When TmAgPo₂ in P4̄2₁m is calculated with HSE06 hybrid DFT (remark: 4f levels left out), the computed E_g (direct) is 0.96 eV. We ran HSE06 hybrid DFT on NaAg₂TaTe₄ in I4̄2m and found that its computed E_g (direct) is 2.04 eV. We ran r2SCANh on KPbBiF₆ in Cmcm and found that its computed E_g (direct) is 5.48 eV and its density is 6.34 g/cm3. We ran HSE06 hybrid DFT on vacancy-ordered double perovskite rubidium hexabromostannate in Fm3̄m and found that its computed E_g (direct) is 2.23 eV. When NiScThN₃ in Imm2 is calculated with HSE06 hybrid DFT, the computed E_g (direct) is 0.97 eV. When HfSnS3 in Pnma is calculated with HSE06 hybrid DFT, the computed E_g (direct) is 1.67 eV. When Na2SnSe3 in Cc is calculated with HSE06 hybrid DFT, the computed E_g (direct) is 2.10 eV. When CaSiF6 in R-3 is calculated with HSE06+D3, the computed E_g (direct) is 10.30 eV, the density is 2.86 g/cm3 and the decomposition energy ΔE_d (compound minus competing phases) is -67 meV per atom. In experiments on CaSiF6 (tetragonal), the density is 2.662 g/cm³. When alpha-aluminum hydride is calculated with HSE06 hybrid DFT, the computed E_g (direct) is 3.59 eV. When AlH3 (R-3c) is measured, the optical gap is 3.72 eV (powder, UV-vis diffuse reflectance absorption edge). When ZnZrTa₂O₈ in P2 is calculated with HSE06 hybrid DFT, the computed E_g (direct) is 5.46 eV. We ran r2SCAN meta-GGA on LuCu2InO4 in P-3m1 and found that its computed E_g (direct) is 1.34 eV. We ran HSE06 hybrid DFT on Ga₂HfI₆ in P2₁/c and found that its computed E_g (direct) is 2.35 eV. When ThTeIF in P2₁/m is calculated with HSE06 hybrid DFT, the computed E_g (direct) is 2.56 eV. We ran HSE06 hybrid DFT on Li₃RhF₆ in R3 and found that its computed E_g (direct) is 4.70 eV. When RaZnOTe in Cmcm is calculated with HSE06 hybrid DFT, the computed E_g (direct) is 2.28 eV. When Ge₂O₃Cl₂ in P321 is calculated with HSE06 hybrid DFT, the computed E_g (direct) is 5.72 eV. We ran HSE06 hybrid DFT on LiGaO₂ (lithium gallate) in Pmc2₁ and found that its computed E_g (direct) is 4.99 eV. Experiment gives LiGaO2 (orthorhombic, Pna21) a band gap of 5.6 eV. We ran HSE06 hybrid DFT on defect chalcopyrite cadmium indium selenide in I4̄ and found that its computed E_g (direct) is 1.85 eV. As measured, it has a smallest direct gap of 1.49 eV (β, absorption edge). We ran HSE06+D3 on PBr5 in Pbcm and found that its computed E_g (direct) is 3.04 eV, its density is 3.70 g/cm3 and its decomposition energy ΔE_d (compound minus competing phases) is -34 meV per atom. When PBr5 (Pbcm) is measured, the density is 3.5 g/cm³. When LuSnSbO6 in P312 is calculated with HSE06 hybrid DFT, the computed E_g (direct) is 4.81 eV. We ran HSE06 hybrid DFT on PbBiReO₇ in R3̄ and found that its computed E_g (direct) is 2.56 eV. When CaSO₄ (calcium sulfate) in I4̄ is calculated with r2SCAN meta-GGA, the computed E_g (direct) is 5.76 eV. We ran r2SCAN meta-GGA on K₂₆Si₆O₂₅ in P3 and found that its computed E_g (direct) is 1.97 eV. When KCdAs in P4/nmm is calculated with HSE06 hybrid DFT, the computed E_g (direct) is 0.83 eV. We ran HSE06 hybrid DFT on SrO₂ (strontium peroxide) in Immm and found that its computed E_g (direct) is 4.35 eV. We ran HSE06 hybrid DFT on YGeCl₅ in C2/m and found that its computed E_g (direct) is 5.16 eV. We ran HSE06 hybrid DFT on K₂Si₄O₉ (potassium tetrasilicate) in P3̄ and found that its computed E_g (direct) is 6.43 eV. When SrS₃ (strontium trisulfide) in P4̄2₁m is calculated with HSE06 hybrid DFT, the computed E_g (direct) is 2.57 eV. We ran r2SCAN meta-GGA on KAl₂SbO₆ in C2/m and found that its computed E_g (direct) is 5.13 eV. When MgGa₂GeO₆ in R3 is calculated with r2SCAN+rVV10, the computed E_g (direct) is 3.96 eV. We ran HSE06 hybrid DFT on LaLuSe₃ in Cmcm and found that its computed E_g (direct) is 1.68 eV. We ran HSE06 hybrid DFT on Zr₃Sn₈O₂₂ in P1̄ and found that its computed E_g (direct) is 4.18 eV.